First-principles data

We ran DFT-HSE06 on MgH2 [P-31m] and found that its computed least direct gap is 5.87 eV, its density is 1.45 g/cm³ and its energy above competing phases is 32 meV/atom. In the lab, MgH2 (P42/mnm) shows a density of 1.45 g/cm³.
We ran r²SCAN+rVV10 on In3Te4 [R-3m] and found that its bulk modulus is 34 GPa.
When CaY2BiTe2 [Immm] is calculated with r²SCAN+rVV10, the density is 6.17 g/cm³, the cohesive energy is 4.59 eV/atom and the states at Fermi level is 0.336 per eV per atom.
When rock-salt HfN [Fm-3m] is calculated with DFT-r2SCAN, the least plasma energy over polarisations is 9.33 eV, the ratio of the second-greatest to the greatest of the three principal plasma energies is 1, the share of sunlight that a flat surface absorbs is 8 %, the transmittance of daylight through a film 10 nm thick is 59 %, the plasmonic quality −ε1/ε2 at 633 nm is 10.89 and the reflectance at 633 nm is 96 %.
We ran DFT-r2SCAN on VSi2 [F222] and found that its volume is 12.5 Å³ per atom. In experiments on VSi2 (P6422), the volume is 12.82 Å³/atom (diffraction).
We ran DFT-HSE06 on ordered Mg0.5Zn0.5S [P3m1] and found that its formation energy is -1.19 eV per atom.
We ran DFT-r2SCAN on rhombohedral BiAlO3 [R3c] and found that its computed least direct gap is 3.53 eV.
We ran r²SCAN+rVV10 on Bi2HgO4 [C2/m] and found that its density is 9.88 g/cm³, its energy above competing phases is 12 meV/atom and its cohesive energy is 3.54 eV/atom.
We ran DFT-r2SCAN on CaHfZrN3 [P3m1] and found that its formation energy is -1.85 eV per atom.
When KHgSbTe3 [Pmn21] is calculated with DFT-r2SCAN, the shear modulus is 5 GPa and the Young's modulus is 14 GPa.
When HfI2 [P63/mmc] is calculated with DFT-HSE06, the computed band gap is 0.83 eV.
When Sb2Te3 [P-3m1] is calculated with DFT-HSE06, the computed least direct gap is 0.56 eV.